Simulation summary

Calculations on SrPdTe in F-43m (fixed CaPdTe cell) with r²SCAN (remark: without LO-TO splitting) yield a highest-frequency Γ mode without LO–TO splitting of 173 cm⁻¹. Calculations on B2 NiMn in Pm-3m (uniaxial strain ε = +1.5% along [111]) with r2SCAN+SOC yield a calculated E_g of 0.00 eV. In the lab, unstrained NiMn (L1_0, P4/mmm) shows a band gap of 0 eV (a metal, no gap). Calculations on TiAl3-type Pd3In in I4/mmm with r²SCAN yield a lattice parameter along the a axis of 4.124 Å, a lattice constant c of 7.521 Å, a D_calc of 11.27 g/cm^3, an average nearest-neighbor distance of 2.790 Å, a min. Pd–1NN distance of 2.790 Å and a distance from Pd to its farthest first-shell neighbor of 2.916 Å. In experiments on it, a = 4.1, c = 7.476 Å. With PBEsol, we obtain for Cd3Zn2S3Se2 in R3m a CBM effective mass of 0.10 m_0.